Simulation summary

Calculations on trigonal C2 Mo3 N2 Ti1 in P-3m1 with PET-OMAD-S (machine-learned potential) yield a bulk modulus B_0 of 312 GPa.
With PET-MAD-S 1.6+D3(BJ) (machine-learned potential), we obtain for monoclinic Br8 Hf1 Zr1 in P2 a bulk modulus B_0 of 13 GPa.
Calculations on In3PAsSb in Cm with PET-OMAD-S (machine-learned potential) yield a bulk modulus B_0 of 52 GPa.
With DFT-PBEsol, we obtain for orthorhombic C2 Ge1 Si2 Sn1 in Imm2 a bulk modulus B_0 of 121 GPa.
Calculations on tetragonal Ge3 Si2 Sn1 in I-4m2 with MACE-MPA-0 (machine-learned potential) yield a bulk modulus B_0 of 64 GPa.
With DFT-PBE, we obtain for rhombohedral Br3 Cl3 Cs2 Pt1 in R3m a bulk modulus B_0 of 8 GPa.
With SevenNet-l3i5 (machine-learned potential), we obtain for monoclinic F12 Hf1 K4 Zr1 in C2 a bulk modulus B_0 of 40 GPa.
In experiments on Al1 C1 Nb1 Ti1 (alloy, P63/mmc), the bulk modulus is 183 GPa (synchrotron XRD in diamond anvil cell). Calculations on hexagonal Al1 C1 Nb1 Ti1 in P63mc with DFT-PBE yield a bulk modulus B_0 of 159 GPa.
Calculations on Li4Mg2Ag8ZnCd in P2/m with SevenNet-0 (machine-learned potential) yield a bulk modulus B_0 of 56 GPa.
Calculations on Au4BrCl3 in Imm2 with PBE+D3(BJ) yield a bulk modulus B_0 of 20 GPa.
Calculations on orthorhombic Ge1 Hf2 O8 Si1 in C222 with SevenNet-l3i5 (machine-learned potential) yield a bulk modulus B_0 of 191 GPa.
With PBE+D3(BJ), we obtain for monoclinic zirconium trisulfide in P21/m a bulk modulus B_0 of 43 GPa.